{"compound": "In", "space_group": "Im-3m", "system": "(110) surface, 13.4 Å film", "method": "DFT-PBE", "surface energy [J/m²]": 0.31, "measured": "In (phase not stated): mean surface energy 0.674 J/m² (high temperature, printed temperature unit doubtful)"}
{"compound": "cubic Hg4Te3Se", "space_group": "P-43m", "method": "PET-MAD-S 1.6+D3(BJ) (machine-learned potential)", "shear modulus (Hill average) [GPa]": 11.00, "Young's modulus (Hill average) [GPa]": 30.38, "highest zone-centre vibration of the computed cell [cm⁻¹]": 154.0, "energy of mixing from HgTe and HgSe in the F-43m structure [meV/atom]": 7.173, "Poisson's ratio (Hill average)": 0.381, "longitudinal speed of sound in a polycrystal [km/s]": 2.697}
{"compound": "Al2PSb", "space_group": "R3m", "system": "(11-20) surface, 6.2 Å film", "method": "PET-MAD-S 1.6 (machine-learned potential)", "surface energy [J/m²]": 0.70}
{"compound": "ThFe4Al8", "space_group": "C2/m", "system": "neutral Fe-on-Al antisite (14-fold site), 26-atom cell, from the pure elements", "method": "r2SCAN+rVV10", "remark": "doubtful: it includes the strain energy of another functional's geometry", "formation energy [eV]": 0.59}
{"compound": "hexagonal Mg2Ni", "space_group": "P6222", "method": "DFT-PBEsol", "formation energy [eV per atom]": -0.15, "measured": "formation enthalpy -36.3 kJ/mol (calorimetry)"}
{"compound": "orthorhombic Rh2Sn", "space_group": "Pnma", "method": "DFT-r2SCAN", "density of states within about 0.4 eV of the Fermi level [states/eV per atom]": 0.685}
{"compound": "orthorhombic TiNbSi4", "space_group": "F222", "system": "(1 1 0) surface plane, 4.2 Å thick film", "method": "DFT-PBE", "theoretical band gap [eV]": 0.00}
{"compound": "fluorite-type PtGa2", "space_group": "Fm-3m", "system": "(1 1 0) surface plane, 8.4 Å thick film", "method": "DFT-PBE", "density of states within about 0.2 eV of the Fermi level [states/eV per atom]": 0.377}
{"compound": "rock-salt HfN", "space_group": "Fm-3m", "method": "DFT-PBE", "volume [Å³ per atom]": 11.7, "measured": "volume 11.53 Å³/atom (diffraction)"}
{"compound": "tetragonal Mg7La", "space_group": "P4/mmm", "system": "neutral V_Mg (site 3 of 4), (001) biaxial strain ε = +2%, 64-atom cell, La-rich limit", "method": "DFT-PBEsol", "remark": "doubtful", "formation energy [eV]": 0.31}
{"compound": "trigonal GeSiCSn", "space_group": "P3m1", "system": "(11-20) surface plane, 3.7 Å thick film", "method": "DFT-PBE", "ionization potential [eV]": 4.85}
{"compound": "H4NF", "space_group": "P63mc", "system": "(10-10) surface, 7.5 Å film", "method": "HSEsol", "ionization potential [eV]": 8.10}
{"compound": "tetragonal Li4NH", "space_group": "I4_1/a", "system": "(0 0 1) surface plane, 12.3 Å thick film", "method": "HSE06@PBE", "electron affinity [eV]": 1.30}
{"compound": "Au2S3", "space_group": "Fdd2", "system": "(010) surface, 7.1 Å film", "method": "DFT-PBEsol", "theoretical smallest direct gap [eV]": 0.514}
{"compound": "wurtzite ZnSe", "method": "DFT-PBEsol", "remark": "doubtful: it includes the strain energy of another functional's geometry", "formation energy [eV per atom]": -0.65, "measured": "ZnSe (F-43m): formation enthalpy -0.8499 eV/atom (experimental value from handbooks)"}
{"compound": "WMoTe3S", "system": "sheet", "method": "HSEsol", "theoretical band gap [eV]": 1.63}
{"compound": "orthorhombic HfO2", "space_group": "Pca2_1", "system": "(1 0 0) surface plane, 10.4 Å thick film", "method": "HSEsol", "electron affinity [eV]": 2.72, "measured": "HfO2 (phase not stated): electron affinity 2.5 eV"}
{"compound": "rhombohedral NiCu2Al", "space_group": "R-3m", "system": "(11-20) surface plane, 5.2 Å thick film", "method": "DFT-PBEsol", "work function [eV]": 4.31}
{"compound": "B2 AlIr", "space_group": "Pm-3m", "system": "neutral V_Ir, 32-atom supercell, Ir-rich conditions", "method": "DFT-r2SCAN", "formation energy [eV]": 1.32}
{"compound": "O3-type NaCrS2", "space_group": "R-3m", "system": "Br substituting for S, 1 in 14", "method": "DFT-r2SCAN", "lattice constant a [Å]": 3.613, "lattice constant c [Å]": 19.40, "mean distance from the doped site to its 3 nearest neighbours [Å]": 2.741, "change in volume per atom [%]": 2.316}
{"compound": "rhombohedral SnSb2Te4", "space_group": "R-3m", "system": "nanosheet, 2 layers thick", "method": "HSEsol", "ionization potential [eV]": 5.10}
{"compound": "hexagonal Ta2NbV3N6", "space_group": "P-6", "method": "PET-MAD-S 1.6 (machine-learned potential)", "elastic constant C44 [GPa]": 190.8, "highest zone-centre vibration of the computed cell [cm⁻¹]": 757.5, "energy of mixing from TaVN2 and NbVN2 in the P-6 structure [meV/atom]": -5.952, "Poisson's ratio (Hill average)": 0.242, "longitudinal speed of sound in a polycrystal [km/s]": 7.878, "transverse speed of sound in a polycrystal [km/s]": 4.595}
{"compound": "monoclinic PdSb2", "space_group": "C2/c", "system": "(0 0 1) surface plane, 6.0 Å thick film", "method": "DFT-PBEsol", "surface energy [J/m²]": 0.83}
{"compound": "4H-ZnS", "method": "HSE06@PBE", "theoretical smallest direct gap [eV]": 3.449, "measured": "band gap 3.85 eV (4H)"}
{"compound": "MgCu2", "space_group": "R-3m", "system": "In substituting for Mg, under -1.5% of biaxial strain in the (111) plane, 1 in 8", "method": "DFT-PBEsol", "substitution energy [eV]": 0.08}
{"compound": "trigonal CdHgSSe", "space_group": "P3m1", "method": "PET-MAD-S 1.6 (machine-learned potential)", "remark": "without LO-TO splitting", "highest zone-center phonon frequency [cm⁻¹]": 243}
{"compound": "Al", "space_group": "I4/mmm", "method": "DFT-r2SCAN", "volume [Å³ per atom]": 16.0, "measured": "Al (Fm-3m): volume 16.60 Å³/atom (diffraction)"}
{"compound": "hexagonal VSi2", "system": "(0001) surface plane, 10.6 Å thick film", "method": "DFT-r2SCAN", "remark": "doubtful: it includes the strain energy of another functional's geometry", "surface energy [J/m²]": 2.11}
{"compound": "tetragonal K2CdSiSe4", "space_group": "I-4", "system": "(1 0 0) surface plane, 11.3 Å thick film", "method": "DFT-PBE", "electron affinity [eV]": 3.53}
{"compound": "Co3Si", "space_group": "P63/mmc", "method": "AM05", "density of states within about 0.4 eV of the Fermi level [states/eV per atom]": 1.353}
{"compound": "ZnIn2", "space_group": "I4/mcm", "system": "(101) surface, 10.5 Å film", "method": "DFT-PBEsol", "surface energy [J/m²]": 0.60}
{"compound": "trigonal PbSi5", "space_group": "P3m1", "system": "Al_Pb, substitution level 1/4", "method": "DFT-r2SCAN", "lattice constant a [Å]": 3.950, "lattice constant c [Å]": 9.908, "mean distance from the doped site to its 4 nearest neighbours [Å]": 2.413, "change in volume per atom [%]": -2.469}